Calculated properties

MACE-MPA-0 (machine-learned potential) gives PtNiAl2 (No. 4) (+0.8% (010) biaxial strain) an atomic volume of 13.8 Å3/atom.
LDA predicts that NaCl-type LiI has an atomic volume of 24.7 Å3/atom. In experiments on it, the volume is 27.00 Å³/atom (diffraction).
SevenNet-0 (machine-learned potential) gives WMo2Si6 (No. 21) (+0.75% (010) biaxial strain) an atomic volume of 13.7 Å3/atom.
r2SCAN predicts that SnGeSi (P3m1) (-2% uniaxial strain along [11-20]) has an atomic volume of 25.4 Å3/atom.
LDA predicts that Hf2ZrNbO8 (No. 25) (-2.4% (010) biaxial strain) has an atomic volume of 10.1 Å3/atom.
PET-OMat-S (machine-learned potential) gives KCaCO3F (No. 187) an atomic volume of 14.9 Å3/atom. Experimentally, it has a volume of 14.32 Å³/atom (293 K, diffraction).
PBEsol gives ordered Sn0.75Ge0.25O2 (No. 47) an atomic volume of 11.5 Å3/atom.
PBEsol gives MgSnO3 (R-3) (R-3 order with 38% unlike pairs) an atomic volume of 11.3 Å3/atom.
PBEsol predicts that NbVN2 (No. 187) has an atomic volume of 9.4 Å3/atom.
PBEsol gives TiSi2-type RuAl2 an atomic volume of 13.8 Å3/atom.
PBE+U predicts that RbMnF4 (No. 14) has an atomic volume of 16.3 Å3/atom. In experiments on it, the volume is 15.33 Å³/atom (293 K, diffraction).
MACE-MPA-0 (machine-learned potential) predicts that Pt2Si3 (No. 194) (-1.5% (0001) biaxial strain) has an atomic volume of 15.7 Å3/atom.
PBE+D3(BJ) predicts that pyrite-type ZnSe2 has an atomic volume of 20.5 Å3/atom.
PET-OMat-S (machine-learned potential) predicts that C15 Pt2Y has an atomic volume of 18.9 Å3/atom. In experiments on it, the volume is 18.22 Å³/atom (diffraction).
vdW-DF-cx predicts that GaAsP2Te6 (R3) has an atomic volume of 29.1 Å3/atom.
PBE gives SrCeO3 (No. 156) an atomic volume of 15.7 Å3/atom.
PBEsol gives ordered Hf0.25Ti0.75O2 (No. 115) an atomic volume of 10.0 Å3/atom.
PBE gives InGa2As2Sb (Imm2) an atomic volume of 27.8 Å3/atom.
SevenNet-0 (machine-learned potential) gives ZrMoN2 (No. 164) (+0.5% (0001) biaxial strain) an atomic volume of 11.0 Å3/atom.
PET-MAD-S 1.6 (machine-learned potential) predicts that w-AlN (+3% uniaxial strain parallel to [11-20]) has an atomic volume of 10.6 Å3/atom. Measurements on unstrained AlN (P63mc) find a volume of 10.43 Å³/atom (diffraction).
MACE-MPA-0+D3(BJ) (machine-learned potential) gives LaLuS2Cl2 (R3m) (at 6 GPa) an atomic volume of 22.5 Å3/atom.
PBE predicts that AlBAsSb (No. 160) (+1.5% (0001) biaxial strain) has an atomic volume of 22.1 Å3/atom.
MACE-MPA-0 (machine-learned potential) predicts that ordered Si0.5Ge0.4Sn0.1 (No. 160) has an atomic volume of 22.9 Å3/atom.
PBE+D3(BJ) predicts that CdI2-type PtSe2 (+3% (0001) biaxial strain) has an atomic volume of 20.2 Å3/atom. In the lab, unstrained PtSe2 (P-3m1) shows a volume of 20.18 Å³/atom (diffraction).